[r2SCAN, Reuss's bound at 300 K] Be₂ZnTe₃ (space group Cc, #9): r2SCAN-calculated K_Reuss at room temperature = 53.7 GPa
[r2SCAN, Reuss's bound at 300 K] tetragonal MoB: r2SCAN-calculated K_Reuss at room temperature = 314.0 GPa [experiment: bulk modulus 311 GPa (powder, angle-dispersive X-ray diffraction in a diamond anvil cell)]
[r2SCAN, Reuss's bound at 300 K] Ni2GeO4 (space group Fd-3m): r2SCAN-calculated K_Reuss at room temperature = 202.6 GPa [experiment: bulk modulus 203 GPa]
[r2SCAN, Reuss's bound at 300 K] chalcopyrite MgSiAs2 (space group I-42d): r2SCAN-calculated K_Reuss at room temperature = 63.7 GPa
[r2SCAN, Reuss's bound at 300 K] Rh18Zn10AlB8 (space group P4/mbm): r2SCAN-calculated K_Reuss at room temperature = 204.7 GPa
[r2SCAN, Reuss's bound at 300 K] Hf₃Sc₅N₈ (space group R3̄m, #166): r2SCAN-calculated K_Reuss at room temperature = 227.9 GPa
[r2SCAN, Reuss's bound at 300 K] La2Zr2O7 (space group Fd-3m): r2SCAN-calculated K_Reuss at room temperature = 162.9 GPa [experiment: bulk modulus 168 GPa (powder, synchrotron XRD in a diamond anvil cell)]
[r2SCAN, Reuss's bound at 300 K] BiGaO3 (space group Pcca): r2SCAN-calculated K_Reuss at room temperature = 85.9 GPa
[r2SCAN, Reuss's bound at 300 K] Ga₅Cu₃Y₂ (space group Ibam, #72): r2SCAN-calculated K_Reuss at room temperature = 94.8 GPa
[r2SCAN, Reuss's bound at 300 K] PtSrSi₃ (space group I4mm, #107): r2SCAN-calculated K_Reuss at room temperature = 100.6 GPa
[r2SCAN, Reuss's bound at 300 K] Ti₂ZrN (space group Cmmm, #65): r2SCAN-calculated K_Reuss at room temperature = 143.9 GPa
[r2SCAN, Reuss's bound at 300 K] Hf₂ScN₃ (space group P3̄m1, #164): r2SCAN-calculated K_Reuss at room temperature = 246.3 GPa
[r2SCAN, Reuss's bound at 300 K] pyrochlore Zr₂Nd₂O₇: r2SCAN-calculated K_Reuss at room temperature = 167.5 GPa [experiment: bulk modulus 145 GPa (powder, high-pressure X-ray diffraction)]
[r2SCAN, Reuss's bound at 300 K] CCTO (Ti₄Cu₃CaO₁₂): r2SCAN-calculated K_Reuss at room temperature = 216.7 GPa [experiment: bulk modulus 212 GPa (powder, energy-dispersive X-ray diffraction to 46 GPa at room temperature)]
[r2SCAN+rVV10, Reuss's bound at 300 K] Zr₂Ge (space group I4/mcm, #140): r2SCAN-calculated K_Reuss at room temperature = 125.9 GPa
[r2SCAN, Reuss's bound at 300 K] Zr₃YN₄ (space group C2/m, #12): r2SCAN-calculated K_Reuss at room temperature = 228.1 GPa